Simulation summary

| crystal | symmetry | system | functional | remark | result | experimental value |
|---|---|---|---|---|---|---|
| lead sulphide | P6_3/mmc, hexagonal | - | r2SCAN+SOC | - | ΔE relative to the B1 phase 64.46 meV per atom | - |
| wurtzite zinc monoxide | P6_3mc, hexagonal | - | GGA-PBEsol | - | C13 112.0 GPa; C33 216.3 GPa; C44 35.30 GPa; isotropic Poisson ratio (VRH) 0.377; longitudinal acoustic velocity (polycrystalline average) 5.904 km/s; shear sound speed (polycrystalline) 2.624 km/s | C13 106.1 GPa (hexagonal), C33 210.6 GPa (single crystal), C44 44.1 GPa (zincite, single crystal, 298 K), Poisson's ratio 0.358 (hexagonal, 293 K, polycrystal average from single-crystal data), longitudinal speed of sound 6.33 km/s, transverse speed of sound 2.84 km/s (293 K) |
| rock-salt KBr | Fm-3m | - | HSEsol | - | calculated minimum vertical band gap 5.572 eV | band gap 7.4 eV (rock salt, mostly low-temperature values) |
| Sr2ZnN2 | I4/mmm | at 20 GPa | PBE+D4 | - | calculated energy band gap 0.29 eV | - |
| K2NaRhF6 | Fm-3m | - | optB88-vdW | - | calculated minimum vertical band gap 2.006 eV | - |
| rock-salt YN | Fm-3m | - | GGA-PBEsol | - | K0 171 GPa | - |
| Ta | Im-3m | +3% biaxial strain in the (001) plane | optB88-vdW | doubtful | energy relative to the unstrained structure 19.16 meV per atom | - |
| TiMo3 | P2/m, monoclinic | - | GGA-PBEsol | - | average of the 8 shortest interatomic distances from the Ti site 2.708 Å | - |
| ZnTe | F-43m | at 3 GPa | GW (G₀W₀@PBE) | - | calculated minimum vertical band gap 2.567 eV | ZnTe (cubic, F-43m) at ambient pressure: band gap 2.26 eV (300 K) |
| rock-salt hafnium(IV) carbide | - | - | r²SCAN | - | ΔEf -1.14 eV/atom | formation enthalpy -52.3 kcal/mol (298 K) |
| tetragonal rutile tin(IV) oxide | - | - | AM05 | - | lowest optical-branch frequency at the BZ center (negative for an imaginary mode) 59.65 cm-1 | - |
| dilithium cyanamide | I4/mmm, tetragonal | +1.5% biaxial strain in the (001) plane | HSE | - | calculated minimum vertical band gap 4.876 eV | - |
| cubic antiperovskite Ca3NSb | - | +0.8% uniaxial strain along [001] | GGA-PBEsol | - | electron effective mass 0.14 m0 | - |
| CdZnO2 | P-4m2, tetragonal | - | PET-OMAD-S (machine-learned potential) | - | C44 36.98 GPa; isotropic Poisson ratio (VRH) 0.399; longitudinal acoustic velocity (polycrystalline average) 4.983 km/s; shear sound speed (polycrystalline) 2.041 km/s; ΘD (elastic) 286.8 K | - |
| Mg3LuSc2 | P-3m1, trigonal | - | GGA-PBEsol | - | calculated density 3.999 g/cc; ⟨dNN⟩ 3.099 Å; lattice constant a 5.090 Å; unit-cell parameter c 6.253 Å; average distance from Lu to its 8 nearest neighbors 3.129 Å; average distance from Sc to its 8 nearest neighbors 3.116 Å | - |
| sphalerite (zinc(II) sulfide) | - | - | r²SCAN | - | average volume per atom 19.6 Å^3/atom | volume 19.78 Å³/atom (diffraction) |
| HgZnSe2 | P3m1, trigonal | - | HSE | - | calculated minimum vertical band gap 0.819 eV | - |
| AuPd2AgSn2 | P-3m1, trigonal | - | GGA-PBEsol | without LO-TO splitting | highest-frequency Γ mode without LO–TO splitting 172 cm-1 | - |
| Zr3CN2 | P-3m1 | - | r²SCAN | - | ΔEf -1.69 eV/atom | - |
| rock-salt LaTe | Fm-3m | -1.5% biaxial strain in the (111) plane | WC | - | DOS near EF (about ±0.2 eV) 0.672 states/eV per atom; average electron speed at the Fermi level 6.456 10⁵ m/s | - |
| barium monogermanide | Cmcm, orthorhombic | - | GGA-PBEsol | - | average volume per atom 31.6 Å^3/atom | volume 32.45 Å³/atom (diffraction) |
| β-SrSi2 | I41/amd | - | GGA-PBE | - | average volume per atom 23.0 Å^3/atom | volume 22.63 Å³/atom (diffraction) |
| TiAl3-type TaGa3 | - | - | PET-MAD-S 1.6 (machine-learned potential) | - | average volume per atom 15.5 Å^3/atom | volume 16.05 Å³/atom (diffraction) |
| rock-salt zirconium(III) nitride | - | - | GGA-PBEsol | - | average volume per atom 11.8 Å^3/atom | volume 11.99 Å³/atom (diffraction) |